[PBE+D3] ordered In₀.₅Al₀.₅P₀.₅Sb₀.₅ [Pmm2]: average volume per atom = 27.6 Å^3/atom
[MACE-MPA-0 (machine-learned potential)] ordered GaP₀.₈Sb₀.₂ [I4̄] (remark: without LO-TO splitting): highest Γ-point phonon frequency = 351 cm-1
[SevenNet-l3i5 (machine-learned potential)] HfV₂Nb₂N₅ [I4mm]: arithmetic mean of the Voigt and Reuss shear moduli = 84.33 GPa, Young's modulus E in the Hill approximation = 230.4 GPa, elastic modulus C11 = 415.4 GPa, elastic modulus C12 = 273.6 GPa, elastic modulus C13 = 170.1 GPa, elastic modulus C33 = 522.1 GPa
[MACE-MPA-0 (machine-learned potential)] SrPbTi₂O₆ [I4mm], uniaxial [001] strain of -2.25%, laterally clamped: E_strain = 2.070 meV per atom, σ (uniaxial, tension positive) = -2.611 GPa
[rSCAN] GaAlNBi [Pmm2] (remark: doubtful): DOS near EF (about ±0.2 eV) = 0.309 states/eV per atom
[GGA-PBE] HfZr₂NbO₈ [Pmm2]: average volume per atom = 11.3 Å^3/atom
[PW91] KCdCO3F [P-6m2]: theoretical VBM–CBM gap = 1.99 eV [observed: optical gap 5.46 eV (powder, UV-vis diffuse reflectance)]
[GGA-PBE] LuY2Ni2 [Pnnm]: largest local spin magnetic moment μ_spin = 0.000 μ_B
[revTPSS] ilmenite CdSnO3 [R-3] (remark: doubtful: it includes the strain energy of another functional's geometry): relative total energy (R3m phase taken as zero) = -247.7 meV per atom
[HSE06 hybrid DFT] SnGe₅Se₆ [Pm] (remark: doubtful: the step to a band edge, which was taken from another method's bands, may not hold here): theoretical VBM–CBM gap = 0.41 eV
[vdW-DF-cx] Sn₂InTaO₆ [P4/mmm]: theoretical minimum vertical band gap = 1.779 eV
[GGA-PBE] ordered Ga₀.₅Al₀.₅P [R3m]: ρ_calc = 3.156 g cm⁻³, mean distance to the closest neighbouring atom = 2.383 Å, a-axis lattice constant = 3.894 Å, lattice parameter c = 19.07 Å, mean bond length between the P site and its 4 nearest neighbours = 2.384 Å
[DFT-LDA] Y₂CoZn₄Pb₄ [Pmm2]: theoretical VBM–CBM gap = 0.00 eV
[r2SCAN meta-GGA] HfCoGe₂Si₂ [R3m]: average volume per atom = 16.1 Å^3/atom
[GGA-PBE] Na₅NiSO₂ [P4/mmm], +2% equibiaxial strain in (100): magnetic moment per atom = 0.11 μ_B/atom
[DFT-LDA] YBiTeSe [R3m]: E_f = -0.71 eV per atom
[LDA (VWN)] Sr₂OCl₂ [Cmmm]: electron effective mass m* = 0.52 m_0
[GGA-PBE] MnSe [P6₃/mmc], at the lattice parameters of MnTe: theoretical VBM–CBM gap = 0.00 eV [observed: unstrained MnSe (NaCl type, Fm-3m): band gap 2.5 eV]
[PBE+U] RbNiPbF7 [Cmcm]: magnetic moment per atom = 0.00 μ_B/atom
[PET-OMat-S (machine-learned potential)] TaAs [I4₁md]: elastic modulus C44 = 98.72 GPa, ν (Hill average) = 0.272, aggregate compressional wave velocity VP = 4.994 km/s, speed of sound (shear waves, polycrystal) = 2.795 km/s, Debye temperature from elastic constants = 355.8 K
[SevenNet-l3i5 (machine-learned potential)] Ni3Au2Cd3 [Pmmm], +3.38% shear strain between [100] and [001]: E_strain = 2.263 meV per atom, τ = 1.324 GPa
[vdW-DF-cx] cubic CsPbF₃ [Pm3̄m]: theoretical VBM–CBM gap = 2.91 eV
[DFT-LDA] FeNiB2 [Pmc21]: average volume per atom = 7.5 Å^3/atom
[PET-MAD-S 1.6 (machine-learned potential)] ordered GaP₀.₂₅As₀.₅Sb₀.₂₅ [P3m1]: bulk modulus B0 = 63 GPa
[GGA-PBEsol] SrAl2HfO6 [P4/mmm], at 6 GPa: theoretical VBM–CBM gap = 2.08 eV
[GGA-PBE] cadmoselite (CdSe), uniaxial [0001] strain of -0.5%: E_strain = 0.169 meV per atom, σ (uniaxial, tension positive) = -0.273 GPa
[Stillinger-Weber (force field)] CdZn₂S₃ [P3m1], +2.4% equibiaxial strain in (0001): E_strain = 11.58 meV per atom, average in-plane normal stress (+ tensile, − compressive) = 3.580 GPa
[r2SCAN meta-GGA] MoVTi₂Se₈ [P2/m], at the lattice parameters of MoVSn₂Se₈: DOS near EF (about ±0.4 eV) = 0.450 states/eV per atom, spin polarization ratio near the Fermi energy = 58.99 %, largest local spin magnetic moment μ_spin = 1.672 μ_B
[GGA-PBE] Ba₃HfSn₂O₉ [P4/mmm], -3% equibiaxial strain in (001): E_strain = 28.27 meV per atom, average in-plane normal stress (+ tensile, − compressive) = -10.71 GPa
[GFN1-xTB (tight binding)] ordered ZrS₀.₅Se₁.₅ [P3m1] (remark: doubtful: it relaxed to a cell whose proportions differ from the given one's by over 8%): average volume per atom = 23.1 Å^3/atom
[GGA-PBE] Mn₄CoPtNi₂ [P4mm]: magnetic moment per atom = 2.25 μ_B/atom
[PET-OMat-S (machine-learned potential)] ordered PbTe₀.₅S₀.₅ [R3̄m]: average volume per atom = 31.0 Å^3/atom